When the (001) surface of MnP-type IrSi (space group Pnma) (12.6 Å film) is calculated with PET-OMat-S (machine-learned potential), the surface energy per unit area is 1.93 J m⁻².

We ran DFT (PBEsol) on the (11-20) surface of InGaMgO4 (space group R3m) (5.0 Å film) and found that its ionization potential is 5.83 eV.

When the (001) face of monoclinic ZnSiO₃ (space group No. 12) (thickness t = 22.1 Å) is calculated with WC, the ionization potential is 7.71 eV.

We ran DFT (PBEsol) on tetragonal ordered Si₀.₅Ge₀.₅ (space group No. 119) and found that its length of lattice vector a is 3.920 angstrom and its cell length c is 16.64 angstrom.

When neutral V_Y (7-fold site) in rhombohedral Sc₄Y₂O₉ (space group No. 146) (60-atom supercell) is calculated with DFT (r2SCAN), the net spin magnetization integrated over the cell is 3 μB and the largest on-site spin moment is 0.653 μB.

We ran DFT (PBEsol) on tetragonal Si₂GeC (space group No. 115) and found that its V/N is 14.9 Å3/atom.

When the (101̄0) face of wurtzite GaP (space group No. 186) (thickness t = 13.4 Å) is calculated with GLLB-SC, the calculated direct gap Eg,dir is 2.421 eV. Measurements on GaP (wurtzite, P63mc) find a band gap of 2.13 eV (nanostructure, 4 K).

We ran DFT (PBEsol) on Hg_Li (site 1 of 2) in monoclinic Li₂H₂SeO₅ (space group No. 4) (12.5% Hg-doped) and found that its calculated largest eigenvalue gap in the neighborhood of the Fermi level is 1.902 eV and its calculated energy of the lowest unoccupied state relative to the highest occupied state is 0.061 eV.

When the (112̄0) face of rhombohedral Hg₃Zn₂SeTe₄ (space group No. 160) (thickness t = 6.6 Å) is calculated with DFT (PBEsol), the calculated direct gap Eg,dir is 1.099 eV.

We ran DFT (LDA) on the (112̄0) face of ilmenite-type MgGeO₃ (space group No. 148) (thickness t = 9.9 Å) and found that its ionization potential is 7.13 eV.

We ran PET-OMAD-S (machine-learned potential) on monoclinic Pb₇S₆Se (space group No. 12) and found that its V/N is 26.1 Å3/atom.

We ran optB88-vdW on the (010) surface of TiIrSi2 (space group Pmc21) (13.9 Å film) (remark: doubtful: it includes the strain energy of another functional's geometry) and found that its surface energy per unit area is 1.67 J m⁻².

When Ag2InGaTe4 (space group I-4) is calculated with HSE06@PBE, the calculated Eg is 1.02 eV. In the lab, AgGa0.5In0.5Te2 (alloy, I-42d) shows a band gap of 1.16 eV (film, 295 K, optical absorption edge).

We ran DFT (r2SCAN) on monoclinic BiSbGa₂Te₆ (space group No. 6) and found that its calculated direct gap Eg,dir is 0.389 eV.

We ran HSEsol on 1T-Sc₂CCl₂ and found that its calculated Eg is 1.60 eV.

When a sheet of CdHfCl6 (space group R3) (3 layers) is calculated with PBE+D3(BJ), the nearest-neighbor distance averaged over all atoms is 2.489 angstrom, the thickness t measured between outermost atomic centres is 14.71 angstrom and the average interlayer spacing is 5.907 angstrom.

We ran DFT (PBE) on neutral Sn_Si (next to 1 Ge and 3 Si) in monoclinic ordered Sn₀.₁₂₅Ge₀.₄₃₇₅Si₀.₄₃₇₅ (space group No. 5) (32-atom supercell, referenced to the pure elements) (remark: doubtful: it includes the strain energy of another functional's geometry) and found that its defect formation enthalpy ΔHf is 0.50 eV.

We ran PET-OMat-S (machine-learned potential) on a neutral Co vacancy in IrCo2 (space group Immm) (under +4.5% of biaxial strain in the (010) plane, 24-atom cell, Co-rich) and found that its defect formation enthalpy ΔHf is 1.54 eV.

We ran DFT (PBEsol) on tetragonal AlTaO₄ (space group No. 109) and found that its orientationally averaged effective hole mass (harmonic average) is 1.814 m_0 and its highest Γ-point phonon frequency of the simulation cell is 874.3 1/cm.

When the (010) face of monoclinic BaAu₂PbO₄ (space group No. 12) (thickness t = 3.8 Å) is calculated with DFT (r2SCAN), the ionization potential is 5.63 eV.

We ran MACE-MPA-0 (machine-learned potential) on the (110) face of orthorhombic RuCuAl₂ (space group No. 67) (thickness t = 4.3 Å) and found that its surface energy per unit area is 1.56 J m⁻².

When tetragonal Na₂PtH₄ (space group No. 139) is calculated with DFT (r2SCAN), the V/N is 12.8 Å3/atom. In experiments on it, the volume is 13.49 Å³/atom (diffraction).

We ran SCAN on the (010) face of monoclinic HfO₂ (space group No. 14) (thickness t = 5.2 Å) and found that its ionization potential is 4.09 eV.

When a sheet of WS2 (space group P63/mmc) (3 layers) is calculated with MS2, the EA is 4.03 eV. Experiment gives WS2 (R3m) an electron affinity of 3.62 eV (film, 1 layer, inverse photoemission with UPS).